Calculated properties

We ran HISS+SOC on the (110) surface of IrRhIn2 [Fm-3m] (4.5 Å film) and found that its theoretical VBM–CBM gap is 0.00 eV.
We ran r²SCAN on SnCu2S3 [#44] and found that its theoretical VBM–CBM gap is 0.00 eV.
We ran PBEsol+DMFT on AgCo4NbTi2 [#10] and found that its theoretical VBM–CBM gap is 0.00 eV.
When the (010) facet of ScLa3O6 [#38] (4.7 Å film) is calculated with r2SCAN+D3(BJ) (remark: doubtful: the cell's symmetry or starting geometry may have kept it from a lower structure), the theoretical VBM–CBM gap is 1.50 eV.
When the (010) facet of Al3PtRhRu [#38] (6.2 Å film) is calculated with HSE06, the theoretical VBM–CBM gap is 0.00 eV.
When ZnCd2S2Te [#44] is calculated with HSE06, the theoretical VBM–CBM gap is 1.41 eV.
When monoclinic EuI2 is calculated with HISS, the theoretical VBM–CBM gap is 3.91 eV.
When the (10-10) facet of Al3RhCa2 [#194] (9.6 Å film) is calculated with HSE12s, the theoretical VBM–CBM gap is 0.00 eV.
When the (010) surface of BaPt2AsSb [P21/m] (9.3 Å film) is calculated with r²SCAN, the theoretical VBM–CBM gap is 0.00 eV.
We ran HSE03 on K2FrH3 [#164] and found that its theoretical VBM–CBM gap is 3.11 eV.
When the (101) facet of Ga3Nb4Ta [#140] (6.8 Å film) is calculated with HSE06, the theoretical VBM–CBM gap is 0.00 eV.
We ran vdW-DF-C09 on the (10-10) facet of RuB [#194] (9.8 Å film) and found that its theoretical VBM–CBM gap is 0.00 eV.
When the (101) facet of In2MgSe4 [#121] (20.7 Å film) is calculated with LDA, the theoretical VBM–CBM gap is 0.83 eV.
We ran HSE06 on the (100) surface of BaIn2Te4 [I422] (4.2 Å film) and found that its theoretical VBM–CBM gap is 2.48 eV.
We ran r2SCAN+rVV10 on AlNi5Se2 [#139] and found that its theoretical VBM–CBM gap is 0.00 eV.
When Co5Se8 [F-43m] is calculated with HSE06, the theoretical VBM–CBM gap is 0.00 eV.
When InPS2Se2 [#5] is calculated with LDA, the theoretical VBM–CBM gap is 1.49 eV.
When a (100) thin film of GaAgSc (about 9 Å thick ({11-20} on the underlying hexagonal axes), with Au for the outermost Ag) is calculated with PBEsol, the theoretical VBM–CBM gap is 0.00 eV.
When the (100) facet of CoTiGeSi [#31] (3.8 Å film) is calculated with PBEsol+DMFT, the theoretical VBM–CBM gap is 0.00 eV.
We ran PBEsol on the (11-20) facet of IrLaGe [#194] (8.5 Å film) and found that its theoretical VBM–CBM gap is 0.00 eV. As measured, bulk IrLaGe (tI12 (LaPtSi), I41md) has a band gap of 0 eV (a metal, no gap).
We ran r²SCAN on the (10-10) facet of 3R-AlAgO2 (5.8 Å film) and found that its theoretical VBM–CBM gap is 0.00 eV. Experiment gives bulk AlAgO2 (3-layer polytype, R-3m) a band gap of 3.2 eV (powder, diffuse reflectance).
We ran r²SCAN on ordered Mg0.5Hg0.5Se [#33] and found that its theoretical VBM–CBM gap is 1.28 eV.
When the (100) facet of Al4Ag2Ni [#107] (5.7 Å film) is calculated with HSEsol, the theoretical VBM–CBM gap is 0.00 eV.
When the (10-11) facet of Sn4AgPd2 [#166] (7.5 Å film) is calculated with r²SCAN, the theoretical VBM–CBM gap is 0.00 eV.
We ran HSE06 on SnMn2Sr2O8 [#12] and found that its theoretical VBM–CBM gap is 3.26 eV.
We ran HSE03 on the (11-20) facet of PtCo2Te6 [#162] (6.7 Å film) and found that its theoretical VBM–CBM gap is 0.00 eV.
When Ni8Al [I4/mmm] is calculated with HSE06, the theoretical VBM–CBM gap is 0.00 eV.
We ran rVV10 on SiBiTe3 [R-3] and found that its theoretical VBM–CBM gap is 0.45 eV. Experiment gives it a band gap of 0.25 eV (infrared absorption edge).
When the (001) facet of Cu2Au3 [#12] (13.4 Å film) is calculated with HSE06, the theoretical VBM–CBM gap is 0.00 eV.
When RbSbO2 [C2/c] is calculated with r2SCAN+D3(BJ)-ATM, the theoretical VBM–CBM gap is 2.51 eV.
When the (110) facet of CuSbS2 [#15] (9.8 Å film) is calculated with SOGGA, the theoretical VBM–CBM gap is 0.21 eV. In the lab, bulk CuSbS2 (Pnma) shows a band gap of 1.5 eV (approximate).
We ran HISS on the (11-20) surface of HgZn4Se2Te3 [R3m] (4.2 Å film) and found that its theoretical VBM–CBM gap is 3.18 eV.